r2SCAN meta-GGA predicts that Au2 Ga1 Pd1 (P4/mmm) has a V<sub>zz</sub>(Au) of -15.3 ×10²¹ V/m², a η<sub>Q</sub>(Au) of 0.05, a size of the Au NMR quadrupolar coupling C<sub>Q</sub> of 202 MHz and a highest-frequency Au NQR line of 101 MHz.

r2SCAN meta-GGA gives Ga4 Ir1 Pd3 (R3) a V<sub>zz</sub>(Ir) of 1.48 ×10²¹ V/m², a η<sub>Q</sub>(Ir) of 0.00, a size of the Ir NMR quadrupolar coupling C<sub>Q</sub> of 29.2 MHz and a highest-frequency Ir NQR line of 14.6 MHz.

G0W0 from PBE predicts that Co1 P2 (P2<sub>1</sub>/c) (using the r²SCAN-relaxed structure) has a theoretical E<sub>g</sub> (direct) of 0.71 eV. In the lab, Co1 P2 (P21/c) shows a band gap of 0.34 eV (powder, temperature dependence of resistivity).

r2SCAN meta-GGA gives BaSr2LaIr (P4/mmm) a V<sub>zz</sub>(Ir) of 22.9 ×10²¹ V/m², a η<sub>Q</sub>(Ir) of 0.00, a size of the Ir NMR quadrupolar coupling C<sub>Q</sub> of 453 MHz and a highest-frequency Ir NQR line of 226 MHz.